Crystal; Space group; System; measured; Functional; Remark; Result
Cd4 Hg4 S7 Se1; P3m1; -; -; PET-OMAD-S (machine-learned potential); -; B0 58 GPa
InN; F-43m; -4.5% biaxial strain in the (110) plane; -; SevenNet-l3i5 (machine-learned potential); -; "strain energy 43.34 meV per atom; average in-plane stress (σxx + σyy)/2 (tensile > 0) -9.460 GPa"
copper(I) iodide (CuI); C2/m; -; CuI (sphalerite, F-43m): band gap 2.95 eV (298 K, direct); HSE06+D3(BJ); -; calculated min. direct gap 3.059 eV
monoclinic nickel diphosphide; -; -; formation enthalpy -30.9 kcal/mol (298 K); PBEsol; -; formation energy from the elements -0.4 eV/atom
Sn2 Ti1 Zr5; I4/mmm; [001], [110] shear strain component = +1.5%; -; LDA; -; "D(E) averaged from about 0.2 eV below to about 0.2 eV above EF 1.183 states/eV per atom; strain energy 1.031 meV per atom; shear component of the stress tensor 1.075 GPa"
Al1 Cl6 Cs2 K1; Fm-3m; -; -; PBEsol; -; formation energy from the elements -1.9 eV/atom
Cd2 Mn1 S3; P6_3mc; +3% (11-20) biaxial strain; -; LDA+U; not the ground state; total magnetic moment per atom 0.8 μ_B/atom
Pt3 Si2 Zr1; P6/mmm; -; -; PBEsol; -; "density 12.71 g/cm^3; mean NN distance 2.572 Å; a-axis length 5.363 Å; lattice parameter c 3.841 Å; mean bond length between the Pt site and its 8 nearest neighbours 2.574 Å"
Ge1 La2 Ni2 P1; P-6m2; -; -; HSE06; -; calculated Eg 0.0 eV
skippenite (Bi2Se2Te); R-3m; +1.5% biaxial strain in the (0001) plane, other dimensions held; unstrained Bi2Se2Te (rhombohedral tetradymite-type, R-3m): highest zone-centre phonon 159 cm⁻¹ (300 K, polarised micro-Raman); GFN1-xTB (tight binding); without LO-TO splitting; top zone-centre optical mode 202 cm^-1
Al3 Mo1 Ti4; P4/mmm; -; -; HSE12s; -; calculated Eg 0.0 eV
Cd1 Mg1 S1 Se1; P3m1; -; -; HSE06; -; calculated min. direct gap 2.255 eV
Pd2 Si4 Ti1 V1; P4/mmm; -; -; PBEsol; without LO-TO splitting; top zone-centre optical mode 352 cm^-1
Cd3In3P3Se2S; Cm; -; -; PBEsol; -; "highest Γ-point phonon frequency of the simulation cell 338.8 cm^-1; formation energy referenced to the R3m phases of CdInPS and CdInPSe -0.150 meV per atom"
Al4 Ga1 N4 P1; P1; -; -; HSE06+BSE; -; index of refraction at 589 nm (excitons included) 2.496
ZrTiN2; P-6; -; -; HSE06; -; calculated Eg 0.0 eV
C3 Ca3 Se1; P-6m2; -; -; vdW-DF3-opt2; -; mean atomic volume 19 Å³ per atom
HfSe3; P21/m; +1.5% uniaxial strain along [010]; unstrained HfSe3 (P21/m): band gap 1.02 eV; HSE06+D3(BJ); -; calculated Eg 0.7 eV
B1 N4 P1 Si1; R3; -; -; PBEsol; -; "single-crystal elastic constant C13 110.1 GPa; single-crystal elastic constant C33 356.9 GPa; single-crystal elastic constant C44 36.57 GPa; Poisson's ratio from the Hill-averaged bulk and shear moduli 0.320; longitudinal acoustic velocity (polycrystalline average) 11.41 km s⁻¹; transverse acoustic velocity vT in polycrystalline form 5.868 km s⁻¹"
Ge1 O6 Si2; Cc; -; -; PBEsol; -; mean atomic volume 13 Å³ per atom
Mo1 Si8 Ti1 W2; Cmmm; -; -; r2SCAN; -; electron-phonon resistivity at 300 K 20 μΩ·cm
Cd2Ge2AsP3; C2; -1% uniaxial strain along [100]; -; HSE06; -; mean atomic volume 23 Å³ per atom
Ag1 Lu1 S1 Se1; R-3m; -; -; r2SCAN; -; "a-axis length 4.321 Å; lattice parameter c 33.36 Å; density 7.277 g/cm^3; mean NN distance 2.681 Å"
indium monoselenide (InSe); C2/m; -; InSe (phase not stated): formation enthalpy -28.2 kcal/mol (298 K, combustion calorimetry); vdW-DF2; -; formation energy from the elements -0.5 eV/atom
Al1 Mg1 Zr2; P4/mmm; -; -; PBEsol; -; Debye temperature (elastic) 371.7 K
C1 Ga2 Ti6; P-62m; -; -; HSE12s; -; mean atomic volume 15 Å³ per atom
tI16-B2CO; -; at 10 gigapascals; -; r2SCAN; -; volumetric change -3.131 %
Bi1 K2 Sc1 Te4; P2/m; -; -; r2SCAN; doubtful; electron effective mass 0.81 m₀
ilmenite-type ZnTiO3; R-3; +0.75% uniaxial strain along [0001]; -; MS-B86bl; -; "strain energy 0.497 meV per atom; uniaxial tensile stress (negative in compression) 1.725 GPa"
Cu4 Hf1 Y1; P4/mmm; -; -; mBEEF; -; D(E) averaged from about 0.2 eV below to about 0.2 eV above EF 0.414 states/eV per atom
Al1 Mn1 Sn1; Pnma; +1.6% (001) biaxial strain; -; PET-OMat-S (machine-learned potential); -; mean atomic volume 16 Å³ per atom
Hf1 Ru2 Sb2 Zr1; P-4m2; -; -; vdW-DF3-opt1; -; D(E) averaged from about 0.2 eV below to about 0.2 eV above EF 1.314 states/eV per atom